PBEsol run on Ag3PtCu2Al10 (Amm2, no. 38) finished: volume = 15 Å³ per atom
SOGGA run on ordered Nb3Mo0.25W0.75 (I4/mmm, no. 139) finished: volume = 17 Å³ per atom
PBEsol run on Rb2MgClBr3 (Immm, no. 71) finished: volume = 32 Å³ per atom
r2SCAN+SOC run on Ti5Mo (P-1, no. 2) finished: volume = 17 Å³ per atom
PET-OMat-S (machine-learned potential) run on PrRuGe (P4/nmm) finished: volume = 22 Å³ per atom
HSE06 run on post-perovskite calcium stannate finished: volume = 12 Å³ per atom [observed: CaSnO3 (Pm-3m): volume 10.97 Å³/atom (diffraction)]
r²SCAN run on Zr3Co4Si4 (Immm, no. 71) finished: volume = 14 Å³ per atom
r²SCAN run on Sc4HfAl2 (R-3m, no. 166) finished: volume = 21 Å³ per atom